Computed values

A15 niobium metal by r²SCAN -> mass density 8.352 g cm⁻³, mean distance to the closest neighbouring atom 2.721 Å, a-axis lattice constant 5.287 Å, mean first-shell distance ⟨R⟩ for the Nb site 3.046 Å; vs experiment: Nb (bcc, Im-3m): density 8.58 g/cm³ (293 K, X-ray diffraction)
hexagonal ZnAuSb (P6_3mc) by PBEsol -> mass density 9.974 g cm⁻³, mean distance to the closest neighbouring atom 2.670 Å, a-axis lattice constant 4.297 Å, c-axis lattice parameter 7.997 Å, mean distance d_avg of the 3 nearest atoms from the Zn site 2.634 Å
rhombohedral HfNb3Mo3Al (R3) by r²SCAN -> mass density 9.358 g cm⁻³, mean distance to the closest neighbouring atom 2.638 Å, a-axis lattice constant 7.291 Å, c-axis lattice parameter 8.926 Å, mean distance d_avg of the 12 nearest atoms from the Hf site 2.885 Å
rhombohedral Cd7SSe4Te2 (R-3m) by r²SCAN -> mass density 6.855 g cm⁻³, mean distance to the closest neighbouring atom 2.858 Å, a-axis lattice constant 4.069 Å, c-axis lattice parameter 70.46 Å, mean distance d_avg of the 6 nearest atoms from the Cd site 2.889 Å
tetragonal MnCoAl2 (P4/mmm) by PBEsol -> mass density 5.914 g cm⁻³, mean distance to the closest neighbouring atom 2.483 Å, a-axis lattice constant 4.064 Å, c-axis lattice parameter 2.853 Å, mean distance d_avg of the 12 nearest atoms from the Al site 2.610 Å
tetragonal HfPt2 (I4/mmm) by r²SCAN -> mass density 18.34 g cm⁻³, mean distance to the closest neighbouring atom 2.788 Å, a-axis lattice constant 3.439 Å, c-axis lattice parameter 8.710 Å, mean distance d_avg of the 12 nearest atoms from the Hf site 2.935 Å
tetragonal TiSnO4 (I-4m2) by r²SCAN -> mass density 5.032 g cm⁻³, mean distance to the closest neighbouring atom 1.989 Å, a-axis lattice constant 3.861 Å, c-axis lattice parameter 10.21 Å, mean distance d_avg of the 6 nearest atoms from the Sn site 2.046 Å
PbSb2O6-type SrSb2O6 (P-31m) by PBEsol -> mass density 5.412 g cm⁻³, mean distance to the closest neighbouring atom 2.066 Å, a-axis lattice constant 5.304 Å, c-axis lattice parameter 5.378 Å, mean distance d_avg of the 6 nearest atoms from the Sr site 2.540 Å; vs experiment: a = 5.272, c = 5.366 Å
tetragonal Hf2TaTiCr8 (P-4m2) by r²SCAN -> mass density 9.881 g cm⁻³, mean distance to the closest neighbouring atom 2.595 Å, a-axis lattice constant 4.917 Å, c-axis lattice parameter 6.964 Å, mean distance d_avg of the 16 nearest atoms from the Ti site 2.913 Å
tetragonal Cu2NiSn (P4/nmm) by PBEsol -> mass density 9.503 g cm⁻³, mean distance to the closest neighbouring atom 2.597 Å, a-axis lattice constant 3.868 Å, c-axis lattice parameter 7.113 Å, mean first-shell distance ⟨R⟩ for the Cu site 2.708 Å
triclinic PtNb2S6 (P1) by r²SCAN+D3(BJ) -> mass density 5.440 g cm⁻³, mean distance to the closest neighbouring atom 2.380 Å, a-axis lattice constant 6.742 Å, length of lattice vector b 6.773 Å, c-axis lattice parameter 8.961 Å
tetragonal RbAgHgSe2 (I-4m2) by HSE06 -> mass density 6.471 g cm⁻³, mean distance to the closest neighbouring atom 2.950 Å, a-axis lattice constant 4.412 Å, c-axis lattice parameter 14.55 Å, mean distance d_avg of the 4 nearest atoms from the Se site 2.765 Å
trigonal Co2NiSi2 (P3m1) by PBEsol -> mass density 6.273 g cm⁻³, mean distance to the closest neighbouring atom 2.281 Å, a-axis lattice constant 3.557 Å, c-axis lattice parameter 11.24 Å, mean distance d_avg of the 8 nearest atoms from the Co site 2.320 Å
monoclinic Li2OsRuF12 (C2) by PBEsol -> mass density 4.657 g cm⁻³, mean distance to the closest neighbouring atom 1.898 Å, a-axis lattice constant 10.38 Å, length of lattice vector b 8.469 Å, c-axis lattice parameter 4.903 Å, angle between the a and c axes of the conventional cell 118.1 deg
orthorhombic CoCuAl (Imma) by PBEsol -> mass density 6.777 g cm⁻³, mean distance to the closest neighbouring atom 2.425 Å, a-axis lattice constant 4.572 Å, length of lattice vector b 4.991 Å, c-axis lattice parameter 6.420 Å, mean distance d_avg of the 16 nearest atoms from the Co site 2.788 Å
Ta8Ru3Cu5 (P4mm) by r²SCAN -> mass density 14.06 g cm⁻³, mean distance to the closest neighbouring atom 2.636 Å, a-axis lattice constant 4.521 Å, c-axis lattice parameter 11.96 Å, mean distance d_avg of the 14 nearest atoms from the Ta site 2.925 Å
triclinic PtPdSe3S (P-1), ordered, space group P-1, 42% unlike pairs by r²SCAN+D3(BJ) -> mass density 7.299 g cm⁻³, mean distance to the closest neighbouring atom 2.445 Å, a-axis lattice constant 6.032 Å, length of lattice vector b 7.279 Å, c-axis lattice parameter 7.281 Å
orthorhombic In5Bi3S3 (Pmm2) by r²SCAN -> mass density 5.534 g cm⁻³, mean distance to the closest neighbouring atom 2.612 Å, a-axis lattice constant 4.458 Å, length of lattice vector b 13.38 Å, c-axis lattice parameter 6.526 Å, mean distance d_avg of the 4 nearest atoms from the Bi site 2.887 Å
orthorhombic SrLaZn2Si2 (Pmma) by r²SCAN -> mass density 4.960 g cm⁻³, mean distance to the closest neighbouring atom 2.719 Å
monoclinic BiSbSe3 (Cc) by PBEsol -> mass density 7.002 g cm⁻³, mean distance to the closest neighbouring atom 2.717 Å, a-axis lattice constant 10.49 Å, length of lattice vector b 7.452 Å, c-axis lattice parameter 7.256 Å, angle between the a and c axes of the conventional cell 108.3 deg
rhombohedral In4BAs4Sb (R3m) by r²SCAN -> mass density 5.500 g cm⁻³, mean distance to the closest neighbouring atom 2.534 Å, a-axis lattice constant 4.224 Å, c-axis lattice parameter 52.27 Å, mean distance d_avg of the 4 nearest atoms from the In site 2.641 Å
tetragonal ZrNbNi12Sb2 (I4/mmm) by r²SCAN -> mass density 9.395 g cm⁻³, mean distance to the closest neighbouring atom 2.574 Å, a-axis lattice constant 7.371 Å, c-axis lattice parameter 7.365 Å, mean distance d_avg of the 12 nearest atoms from the Ni site 2.606 Å
tetragonal MnCo3Fe2Ni2 (P-4m2) by PBEsol (remark: not the ground state) -> mass density 9.019 g cm⁻³, mean distance to the closest neighbouring atom 2.455 Å, a-axis lattice constant 3.475 Å, mean distance d_avg of the 12 nearest atoms from the Fe site 2.466 Å
B20 chromium monosilicide, -4.5% strain applied along the [110] axis by r²SCAN -> mass density 5.739 g cm⁻³, mean distance to the closest neighbouring atom 2.276 Å, smallest first-neighbour distance of chromium 2.245 Å, maximum distance from Cr to its first-shell neighbors 2.848 Å, avg. transverse strain εT 1.250 %; vs experiment: unstrained CrSi (B20, P213): density 5.38 g/cm³
rhombohedral ZnTiH6 (R-3m) by r²SCAN -> mass density 3.848 g cm⁻³, mean distance to the closest neighbouring atom 1.732 Å, a-axis lattice constant 3.737 Å, c-axis lattice parameter 12.77 Å, mean distance d_avg of the 2 nearest atoms from the H site 1.675 Å
tetragonal V2Ir3Cd (P4/mmm) by r²SCAN -> mass density 14.83 g cm⁻³, mean distance to the closest neighbouring atom 2.615 Å, a-axis lattice constant 2.836 Å, c-axis lattice parameter 11.01 Å, mean distance d_avg of the 12 nearest atoms from the Cd site 2.908 Å
triclinic Cs2Cu2ZrTe4 (P1) by r²SCAN -> mass density 5.106 g cm⁻³, mean distance to the closest neighbouring atom 2.880 Å, a-axis lattice constant 8.256 Å, length of lattice vector b 8.859 Å, c-axis lattice parameter 9.691 Å
orthorhombic MnFe5PtCo (Amm2) by PBEsol -> mass density 10.33 g cm⁻³, mean distance to the closest neighbouring atom 2.440 Å, a-axis lattice constant 2.841 Å, length of lattice vector b 8.171 Å, c-axis lattice parameter 8.148 Å, mean distance d_avg of the 14 nearest atoms from the Co site 2.607 Å
Ti5Pb3 (P63/mcm) by r²SCAN -> mass density 8.945 g cm⁻³, mean distance to the closest neighbouring atom 2.780 Å, a-axis lattice constant 8.172 Å, c-axis lattice parameter 5.527 Å, mean distance d_avg of the 11 nearest atoms from the Pb site 2.975 Å
tetragonal LaPtNiIn2 (P4/nmm) by PBEsol -> mass density 9.725 g cm⁻³, mean distance to the closest neighbouring atom 2.733 Å, a-axis lattice constant 4.519 Å, c-axis lattice parameter 10.41 Å, mean distance d_avg of the 4 nearest atoms from the Ni site 2.513 Å
rhombohedral AsSnPS6 (R3) by r²SCAN -> mass density 3.717 g cm⁻³, mean distance to the closest neighbouring atom 2.308 Å, a-axis lattice constant 6.220 Å, c-axis lattice parameter 16.68 Å, mean distance d_avg of the 6 nearest atoms from the As site 2.590 Å
trigonal HgMg2S2Se (P3m1) by PBEsol -> mass density 4.409 g cm⁻³, mean distance to the closest neighbouring atom 2.497 Å, a-axis lattice constant 4.120 Å, c-axis lattice parameter 10.05 Å, mean distance d_avg of the 4 nearest atoms from the Mg site 2.488 Å